Calculated properties

CoAg (P6̄m2) by SevenNet-l3i5 (machine-learned potential) → cell volume per atom 14.6 Å³/atom
ZnGeNAs (P3m1), at 5 gigapascals by DFT-PBE → cell volume per atom 16.4 Å³/atom
MoWSe6 (P4mm) by DFT-PBE → cell volume per atom 37.7 Å³/atom
Pb₂LaPS₆ (C2/m) by DFT-PBE → cell volume per atom 24.1 Å³/atom
wurtzite ZnO by MACE-MPA-0+D3(BJ) (machine-learned potential) → cell volume per atom 12.2 Å³/atom [measured: volume = 11.90 Å³/atom (293 K, diffraction)]
Sn₂Si₄CGe₅ (Cm), at 6 gigapascals by DFT-r2SCAN → cell volume per atom 20.1 Å³/atom
SrY2CoO5 (Immm), -2.4% biaxial strain in the (001) plane by PET-OMat-S (machine-learned potential) → cell volume per atom 13.1 Å³/atom
Ba (Im-3m) by DFT-PBE → cell volume per atom 63.9 Å³/atom [measured: volume = 63.44 Å³/atom (300 K, diffraction)]
La₃YTi₄O₁₂ (Im3̄m) by DFT-PBEsol → cell volume per atom 11.8 Å³/atom
GaAl₂Sb₃ (Imm2) by DFT-PBE → cell volume per atom 30.3 Å³/atom
InGa₃O₆ (Cm), uniaxial strain ε = +2.4% along [001] by PET-OMat-S (machine-learned potential) → cell volume per atom 12.0 Å³/atom
MgHgZn₆S₈ (P3m1) by DFT-PBEsol → cell volume per atom 20.3 Å³/atom